Calculated properties

zincblende ZnS (space group F-43m, no. 216) / GW (G0W0@PBE) / calculated smallest valence-to-conduction band gap at the same k-point: 3.129 eV [experiment: band gap 3.6 eV (sphalerite)]
Sr3GaNbO7 (space group I4mm, no. 107) / DFT-PBEsol / calculated smallest valence-to-conduction band gap at the same k-point: 1.032 eV
CdHgS2 (space group P3m1, no. 156), -1% axial strain in the [11-20] direction / PET-OMat-S (machine-learned potential) / E_strain: 0.358 meV atom⁻¹ / applied uniaxial stress (σ > 0 for tension): -0.456 GPa
GaAl6BP8 (space group P-42m, no. 111) / DFT-PBE / enthalpy of formation: -0.50 eV atom⁻¹
Ga3Al3NP5 (space group Pmm2, no. 25) / PET-OMAD-S (machine-learned potential) (remark: without LO-TO splitting) / highest phonon wavenumber at q = 0 (without LO–TO splitting): 496 1/cm
SiO2 (space group P1, no. 1), +2% biaxial strain in (001), no Poisson relaxation / DFT (LDA) / m_e*: 1.46 mₑ [experiment: SiO2 (amorphous): electron mass 0.5 m_e (film, tunnelling effective mass, thermally grown thin oxide, Fowler-Nordheim tunnelling)]
Ga2SeS (space group P63mc, no. 186), -1.5% (0001) biaxial strain / GW (G0W0@PBE) / calculated band-gap energy: 2.21 eV
Ca2NiWO6 (space group Fm-3m) / DFT-HSE06 / net magnetic moment μ: 0.20 μB/atom
rocksalt MgO / DFT (LDA) / calculated smallest valence-to-conduction band gap at the same k-point: 4.669 eV [experiment: band gap 7.8 eV]
Hf3ZrTi2N6 (space group Pm, no. 6) / PET-OMAD-S (machine-learned potential) / bulk modulus B: 245 GPa
K (space group Fm-3m, no. 225) / PBE+D3(BJ) / electronic DOS in a window of about ±0.2 eV centered on the Fermi energy: 0.747 states/eV per atom / Fermi velocity averaged over the Fermi surface: 8.145 10⁵ m/s / isotropic shear modulus μ (Hill approximation): 1.43 GPa / Young's modulus E in the Hill approximation: 3.85 GPa / elastic constant C11: 4.66 GPa / elastic constant C12: 3.88 GPa [experiment: K (Im-3m): shear modulus 0.9 GPa (Voigt-Reuss-Hill average of measured elastic constants); K (bcc, Im-3m): Young's modulus 3.54 GPa (90 K)]
ScInAl2O6 (space group R3), +2% biaxial strain in the (10-10) plane / SevenNet-0 (machine-learned potential) / E_strain: 7.040 meV atom⁻¹ / mean in-plane stress σ_∥ (positive = tensile): 5.352 GPa
MnVOF5 (space group P31, no. 144) / PBE+U / enthalpy of formation: -2.85 eV atom⁻¹
PbZrO3 (space group P4mm), +1.5% biaxial strain in the (001) plane / DFT (LDA) / atomic volume: 14.3 Å³ per atom [experiment: unstrained PbZrO3 (Pbam): volume 14.27 Å³/atom (100 K, diffraction)]
AuCoSn2 (space group R3, no. 146) / DFT-PBE / calculated band-gap energy: 0.00 eV
GeSi5 (space group Pmma), -2.4% uniaxial strain along [010], other dimensions held / DFT-PBEsol (remark: doubtful: the k-points may have missed a band edge, or a crossing of bands) / calculated band-gap energy: 0.24 eV